Simulation summary

Al₃In₃P₅Sb (Cm), neutral phosphorus vacancy (site 1 of 5), 36-site supercell | DFT (PBEsol) (remark: doubtful) | net spin moment of the cell 0.249 μB | largest spin moment on one atom 0.019 μB
Ti3Nb2Al2 (R-3m), (0001) surface, 13.3 Å film | DFT (LDA) | density of states within about 0.2 eV of the Fermi level 1.214 states/eV per atom
AgPdBa (P6̄m2), cadmium replacing silver, on 1 of 12 sublattice sites | hybrid DFT (HSE06) | density of states within about 0.4 eV of the Fermi level 0.314 states/eV per atom
Pt₂B (P6₃/mmc), titanium replacing platinum, on 1 of 16 sublattice sites | DFT (PBEsol) | density of states within about 0.4 eV of the Fermi level 0.526 states/eV per atom
Pt₇Ir (Fm3̄m), neutral iridium vacancy, 32-site supercell | hybrid DFT (HSE06) | density of states within about 0.4 eV of the Fermi level 1.205 states/eV per atom
Mg2Sc6C (Fm-3m), neutral Sc vacancy, 36-atom cell | TM | density of states within about 0.4 eV of the Fermi level 1.099 states/eV per atom
Sn₆Ge₅Si (P3m1), aluminum replacing germanium (site 2 of 5), on 1 of 15 sublattice sites | DFT (LDA) (remark: doubtful: it includes the strain energy of another functional's geometry) | substitution energy -0.34 eV
NbRuO₄ (I4₁md), (110)-oriented surface, slab thickness = 9.6 Å | HISS | ionization energy 8.06 eV
Ag₆Zn₇Li (Amm2) | DFT (r2SCAN) | volume 15.2 Å³/atom
CuSrSeF (P4/nmm), (100)-oriented surface, slab thickness = 4.0 Å | hybrid DFT (HSE06) | theoretical smallest direct gap 1.873 eV; vs experiment: CuSrSeF (P4/nmm): optical gap 2.8 eV (at an unstated temperature, by optical transmission, on a film)
AlVO₃ (P2₁/m), (100)-oriented surface, slab thickness = 4.9 Å | hybrid DFT (HSE06) (remark: not the ground state) | theoretical band gap 2.24 eV
PdTl₂FBr₃ (Amm2), iodine replacing bromine (site 1 of 2), on 1 of 12 sublattice sites | SevenNet-l3i5 (machine-learned potential) (remark: doubtful: it includes the strain energy of another functional's geometry) | substitution energy 0.30 eV
Zn₄CuHf₅ (P4/mmm) | MACE-MPA-0 (machine-learned potential) | bulk modulus 110 GPa
FeMgLiO₃ (C2), cobalt replacing iron, on 1 of 8 sublattice sites | r2SCANh (remark: doubtful) | theoretical widest gap near the Fermi level 2.044 eV
Ni₈Ru (I4/mmm) | DFT (PBEsol) | density of states within about 0.4 eV of the Fermi level 1.469 states/eV per atom | spin polarisation near the Fermi level -29.68 % | shear modulus (Hill average) 109.1 GPa | Young's modulus (Hill average) 283.5 GPa | elastic constant C11 410.6 GPa | elastic constant C12 105.4 GPa
Cu₂LiKCl₄ (I222), (001)-oriented surface, slab thickness = 16.0 Å | rev-vdW-DF2 (remark: doubtful: the result may owe much to the strain of another method's geometry) | theoretical band gap 2.17 eV
Pt₃Co₃MoTi (P4̄m2) | DFT (PBEsol) | density of states within about 0.4 eV of the Fermi level 1.014 states/eV per atom | spin polarisation near the Fermi level -36.47 % | largest spin moment on one atom 1.386 μB
Au₅Sb₃ (Pmm2), lead replacing antimony (site 1 of 3), on 1 of 12 sublattice sites | hybrid DFT (HSE06) (remark: doubtful) | substitution energy 0.12 eV
Ba2CuAuAs2 (C2/m) | vdW-DF (remark: doubtful: it includes the strain energy of another functional's geometry) | formation energy -0.90 eV/atom
Zr₃Fe₂Si₄, slab model of the (010) surface, thickness ≈ 8 Å, indices referred to the ordered cell, Cu substituted for the outermost Fe | hybrid DFT (HSE06) | theoretical band gap 0.00 eV
CuLa₃ (Imm2) | WC | density of states within about 0.2 eV of the Fermi level 1.189 states/eV per atom | mean Fermi velocity 2.568 10⁵ m/s
γ-CuI (F4̄3m) | PET-MAD-S 1.6 (machine-learned potential) | volume 27.2 Å³/atom; vs experiment: volume 29.08 Å³/atom (diffraction)
HgAg₂GeS₃Te (Cm), (010)-oriented surface, slab thickness = 8.0 Å | mBEEF | ionization energy 6.26 eV
Al₅Co₂ (P6₃/mmc), palladium replacing aluminum (next to 6 Al and 6 Co), on 1 of 20 sublattice sites | MS0 (remark: doubtful: it includes the strain energy of another functional's geometry) | substitution energy 0.01 eV